* Nowotny–Juza ZnLiP, P = 3 GPa: GW (G0W0@PBE) calculated minimum direct energy gap 2.678 eV
* Ni$_2$YB$_2$C (I4/mmm), ε$_{biax}$ = -3% in the (001) plane: r²SCAN mean atomic volume 10.4 Å³/atom
* LiBO$_2$ (I$\bar{4}$2d): GGA-PBEsol second-order elastic constant C$_{33}$ 226.6 GPa, second-order elastic constant C$_{44}$ 164.3 GPa, ν$_{VRH}$ 0.219, longitudinal sound velocity v$_l$ (polycrystalline) 10.48 km/s, polycrystalline transverse sound velocity 6.282 km/s, Debye temperature from elastic constants 1073 K
* CaAl2Ga2 (P-3m1): optB88-vdW DOS within ~0.2 eV of E$_F$ 0.454 states/eV per atom
* TiP-type ZrAs (P6$_3$/mmc), (0001) in-plane biaxial strain of +2%, no out-of-plane cell relaxation: GGA-PBEsol phonon-limited basal-plane resistivity at 300 K 31.66 μΩ cm, c-axis ρ$_e$-ph at 300 K 49.11 μΩ cm, electron-phonon coupling constant λ 0.212, electronic mean free path ℓ at 300 K 8.176 nm [lab value: unstrained ZrAs (P63/mmc): resistivity = 393 μΩ cm (powder, 300 K, four-lead)]
* Mo$_6$SiGe (Pm$\bar{3}$): GGA-PBEsol longitudinal sound velocity v$_l$ (polycrystalline) 6.779 km/s, polycrystalline transverse sound velocity 3.730 km/s, Debye temperature from elastic constants 506.4 K
* B1 RbI, P = 1 GPa: GGA-PBEsol second-order elastic constant C$_{44}$ 2.14 GPa, ν$_{VRH}$ 0.335 [lab value: RbI (Fm-3m) at ambient pressure: C44 = 2.8 GPa (295 K), Poisson's ratio = 0.31 (polycrystal, 298 K)]
* L21 AlNi$_2$Zr: PET-OMAD-S (machine-learned potential) mean atomic volume 13.9 Å³/atom
* vacancy-ordered double perovskite Cs2SnCl6 (Fm-3m), -0.5% biaxial strain in the (001) plane: GGA-PBEsol (remark: doubtful) hole eff. mass (directional harmonic avg.) 1.635 m0
* In$_2$Na$_2$Se$_3$S (Cm): PET-OMAD-S (machine-learned potential) bulk modulus 42 GPa
* Mg3ZnO4 (P4/mmm), -1.6% biaxial strain in the (001) plane: rigid-ion Morse (force field) mean atomic volume 9.2 Å³/atom
* L12 Pd$_3$Ti (Pm$\bar{3}$m): rev-vdW-DF2 DOS within ~0.2 eV of E$_F$ 0.591 states/eV per atom, average band velocity magnitude at E$_F$ 2.071 10⁵ m/s